Within CHGNet 0.3.0 (machine-learned potential), Al2TaZr3C2 (No. 156) (under uniaxial strain of +0.75% in the [0001] direction) is found to have an energy relative to the unstrained cell of 0.297 meV/atom and a uniaxial stress, positive in tension of 0.778 GPa. Within r²SCAN+rVV10, CaCs2H2Cl2 (No. 123) is found to have an electron effective mass of 1.19 electron masses. stannite SnCdCu2Se4 was studied in DFT (r2SCAN), where its volume equals 24.6 Å³ per atom. Measurements on it find a volume of 24.26 Å³/atom (diffraction). Within SevenNet-0 (machine-learned potential), α-CsCl (+0.5% (111) biaxial strain) is found to have an energy relative to the unstrained cell of 0.092 meV/atom and a mean in-plane stress, positive in tension of 0.079 GPa.